3R-AgScO₂; the Bethe-Salpeter equation (on r2SCAN's bands); Eb^BSE (lowest singlet exciton) 0.332 eV; energy separation from S1 to the first bright excitonic state 0.000 meV; total oscillator strength f_tot of the first bright exciton 9.86 per nm³; lowest bright exciton oscillator strength for optimally polarised light 14.8 per nm³; E(S1) − E(T1) 77.7 meV
NaMgHgBi [F-43m, cubic]; PBEsol; average linear CTE at 300 K from full quasi-harmonic PBEsol calculations 33.2 ppm/K; PBEsol thermal expansion mode cancellation ratio −α_neg/α_pos at 300 K 0.0 %; adiabatic dT/dP at T = 300 K (DFT-PBEsol) 14.7 K/GPa
LuAlTeO6 [P312]; r2SCAN; heat of formation -2.6 eV/atom
K₂Li₂SiSe₄ [C222, orthorhombic]; r2SCAN; net magnetic moment μ 0.0 μ_B/atom
K₂SrMgI₆ [Cmc2₁, orthorhombic]; r2SCAN; net magnetic moment μ 0.0 μ_B/atom
Li₂Hg₂Te₃ [Imm2, orthorhombic]; r2SCAN+rVV10; net magnetic moment μ 0.0 μ_B/atom
Bi₂SeS₂ [R-3m, rhombohedral]; r2SCAN+D4; static εr 60
K₂PdI₂Br₄ [C2/m, monoclinic]; r2SCAN+rVV10; atomic volume 33 Å³/atom
skutterudite BaRu₄Sb₁₂; PBEsol; average linear CTE at 300 K from full quasi-harmonic PBEsol calculations 9.2 ppm/K; PBEsol thermal expansion mode cancellation ratio −α_neg/α_pos at 300 K 0.0 %
TlScO₂ [R-3m, rhombohedral]; r2SCAN+rVV10; mass density 8.11 g/cm3; formation energy ΔEcp relative to the most competing phases 91 meV per atom; atomization energy per atom 5.68 eV/atom
barium chloride hydroxide [P6₃mc, hexagonal]; r2SCAN; net magnetic moment μ 0.0 μ_B/atom
KLi₂SbS₄ [I-42m, tetragonal]; DD-r2SCANH with spin-orbit coupling; bandgap difference (lowest direct − fundamental, DD-r2SCANH) 0.00 eV
CsCl-type Mg₀.₅Hg₀.₅; PBE; heat of formation -0.2 eV/atom [expt.: formation enthalpy -56.3 kJ/mol for MgHg (298 K, Knudsen effusion mass spectrometry)]
SrPd₂Cd₂ [I4/mmm, tetragonal], wavelength: 633, thickness: 10; r2SCAN; CIE 1976 a,b chroma 8; solar absorption efficiency of a flat surface 33 %; visible light transmission (VLT) at 10 nm film thickness 38 %; photon-energy span of the hyperbolic band 0.00 eV; reflectance difference between polarizations at 633 nm 4 points
Li₃TiB₄H [P-6m2, hexagonal]; r2SCAN; net magnetic moment μ 0.0 μ_B/atom
Th3B2C3 [P2/m]; PBEsol; net magnetic moment μ 0.0 μ_B/atom
mercuric molybdate [C2/c, monoclinic]; HSE06; computed direct gap Eg^dir 3.74 eV
KSF [P-3m1, trigonal]; HSE06; computed direct gap Eg^dir 10.04 eV [expt.: K2SiF6 (Fm-3m): optical gap 9.6 eV (powder, 7.3 K, exciton peak in synchrotron VUV luminescence excitation spectrum)]
Cs2CdO2 [I4/mmm]; HSE06; heat of formation -1.0 eV/atom
rock-salt CdTe [Fm-3m]; r2SCAN; atomic volume 28 Å³/atom [expt.: CdTe (F-43m): volume 34.01 Å³/atom (diffraction)]
CaAlGe [P-6m2, hexagonal]; PBEsol; mass density 3.48 g/cm3; DOS at EF 0.35 per eV per atom
Lu₂Sc₂Os [I4/mmm, tetragonal]; PBEsol; atomic volume 23 Å³/atom
Dy2ZrS4 [Cmmm]; PBEsol; mass density 5.87 g/cm3; DOS at EF 0.42 per eV per atom
Os₂VGa [Fm-3m, cubic]; r2SCAN+rVV10; mass density 15.41 g/cm3; formation energy ΔEcp relative to the most competing phases -39 meV per atom; atomization energy per atom 6.61 eV/atom; DOS at EF 0.17 per eV per atom